First-principles data

In$_5$Al$_2$As$_5$P$_2$ (space group R3m) by r²SCAN → lowest optical phonon at the zone centre (negative if imaginary) 29.17 cm⁻¹, mean lattice thermal conductivity at 300 K 16.79 W/(m K), lattice thermal conductivity across the c axis at 300 K 19.08 W/(m K), mean lattice thermal conductivity at 300 K with a single isotope of each element 16.82 W/(m K)
Ag$_2$O (space group Pnma) by r²SCAN → volume 14 Å³/atom; vs expt.: Ag2O (Pn-3m): volume = 17.98 Å³/atom (diffraction)
YSi$_2$ (space group P6/mmm), uniaxially strained by -0.8% along [0001] by r²SCAN (remark: without LO-TO splitting) → top optical phonon 401 cm-1
ordered ZnSe$_{0.125}$Te$_{0.875}$ (space group P$\bar{4}$2m) by GGA-PBEsol (remark: without LO-TO splitting) → top optical phonon 207 cm-1
Zr2CuHg (space group P4/mmm) by HSE → bulk modulus 110 GPa
CuSn$_2$Sb (space group R3m) by r2SCAN+SOC (remark: doubtful) → mean Fermi velocity 8.722 10⁵ m/s
Rh$_4$AgLi (space group Pmmm) by r²SCAN → density of states within about 0.2 eV of the Fermi level 1.108 states/eV per atom
Sr$_2$Ca$_2$Bi$_2$S (space group I4/mmm), uniaxially strained by -4.5% along [001] by AM05 → volume 32 Å³/atom
Zn5S3SeTe (space group R3m), +1.5% biaxial strain in the (10-10) plane by r²SCAN → energy relative to the unstrained cell 3.776 meV/atom, mean in-plane stress, positive in tension 1.815 GPa
Zr2GeC (space group R3m) by GGA-PBEsol → bulk modulus 152 GPa
ZrTiNi$_2$Cu$_2$In$_2$ (space group P$\bar{4}$m2) by r²SCAN → energy of formation -0.3 eV/atom
CsZnAs (space group P4/nmm) by HSE → computed smallest direct gap 0.514 eV